First-principles data

zinc molybdate [Cmcm] by r2SCAN meta-GGA -> compression modulus 69 GPa
(310) Ti3MgN surface [Pm-3m] by r2SCAN meta-GGA -> surface energy per unit area 2.20 J/m²
rock-salt SrO [Fm-3m] by r2SCAN+rVV10 -> formation energy -3.04 eV per atom [experiment: formation enthalpy -592 kJ/mol, or -3.068 eV/atom (NaCl type, 298 K)]
Ac5Si4 [P6/mmm] by r2SCAN meta-GGA (remark: the magnetic order is undecided) -> site magnetic moment (max.) 0.06 Bohr magnetons, net magnetization 0.02 T, absolute value of the spin polarization at E_F 20 %, E(lowest non-FM order) − E(FM) 1 meV per magnetic atom
thallium gallium telluride [I4/mcm] by r2SCAN+rVV10 -> modulus of rigidity 17 GPa, Young's modulus E 43 GPa
WMoO6 [P21/c] by r2SCAN meta-GGA -> r2SCAN electronic dielectric constant 5.25
Sr4NaB3N6 [Im-3m] by DFT (PBEsol) -> cell volume per atom 15.0 Å³/atom [experiment: volume 15.48 Å³/atom (diffraction)]
La5Th3Ti4N14 [P4mm] by r2SCAN meta-GGA -> calculated density 7.59 g/cm^3, energy above the lowest-energy combination of other phases 35 meV/atom, E_coh per atom 6.52 eV per atom, D(E_F) 0.08 per eV per atom
Sc10Cu4Tl5S20 [Cmcm] by r2SCAN+rVV10 -> theoretical band gap E_g 0.00 eV
W3V2O12 [Pbcn] by r2SCAN meta-GGA -> modulus of rigidity 31 GPa, Young's modulus E 75 GPa
AlInAgLiO4 [P2_1/m] by r2SCAN meta-GGA -> formation energy -2.02 eV per atom
HfPt5Be [P4/mmm] by r2SCAN meta-GGA -> formation energy -0.88 eV per atom
Sn8Ga31MoSb16Te8 [Cm] by r2SCAN+rVV10 -> formation energy -0.14 eV per atom
(001) B5C2N5 surface [P2/c] by r2SCAN meta-GGA -> IP 4.80 eV
Ti2ZrN3 [P-3m1] by r2SCAN meta-GGA -> compression modulus 278 GPa
Ca2HfTiO6 [R-3] by r2SCAN meta-GGA -> formation energy -3.50 eV per atom
V7BiSr8K8O32 [P1] by HSE06 hybrid DFT -> theoretical band gap E_g 3.69 eV
WYN3 [Iba2] by a learned potential, on a structure that the potential relaxed and DFT didn't -> V_MLIP (MLIP-relaxed geometry, not DFT-relaxed) 13.25 Å³/atom, MLIP formation energy (MLIP-relaxed structure, no DFT relaxation) -0.986 eV per atom, ΔE_MLIP vs. competing phases (MLIP-relaxed, not DFT-relaxed) 34 meV/atom
LiMgInS3 [Imm2] by HSE06 hybrid DFT -> theoretical smallest valence-to-conduction band separation at the same k-point 2.67 eV
vanadium pentoxide [Pnnm] by HSE06 hybrid DFT -> net magnetic moment μ 0.00 μB/atom
VTi2GaO8 [P2/c] by HSE06 hybrid DFT -> theoretical band gap E_g 3.24 eV
(311) C54 titanium digermanide surface by r2SCAN meta-GGA -> surface energy per unit area 1.32 J/m²
Ir14Ru13 [Fm-3m] by r2SCAN meta-GGA -> calculated density 17.74 g/cm^3, energy above the lowest-energy combination of other phases 42 meV/atom, E_coh per atom 6.73 eV per atom, D(E_F) 0.87 per eV per atom
La7In3O2 [I4/mmm] by r2SCAN meta-GGA -> net magnetic moment μ 0.00 μB/atom
Rb2HgF4 [Cmce], interstitial H by the study of a defect in HSE06 (with r2SCAN+rVV10's lattice and size correction) -> HSE06 formation energy of H_i⁺ at the VBM (H2 gas reference) -2.05 eV
PtLaSb [F-43m] by r2SCAN meta-GGA -> modulus of rigidity 28 GPa, Young's modulus E 75 GPa
BeIr2SrB [C2/c], neutral vacancy on the strontium sublattice (V_Sr), at the Sr-rich extreme by r2SCAN meta-GGA -> ΔE_f 4.37 eV
Li3K29Si32 [R-3] by r2SCAN+rVV10 -> formation energy -0.15 eV per atom
(100) ZnCu8Ca7O16 surface [P4mm] by r2SCAN meta-GGA (remark: perhaps lowered by a distortion) -> surface energy per unit area 1.07 J/m²
ZrY2CaS6 [C2/m] by r2SCAN+rVV10 -> calculated density 3.30 g/cm^3, energy above the lowest-energy combination of other phases 46 meV/atom, E_coh per atom 5.76 eV per atom
Ga8Pt8Ta7Hf [F-43m] by r2SCAN meta-GGA -> compression modulus 188 GPa
(001) IrPd2SiTe2 surface [Pnma] by r2SCAN meta-GGA -> surface energy per unit area 0.34 J/m²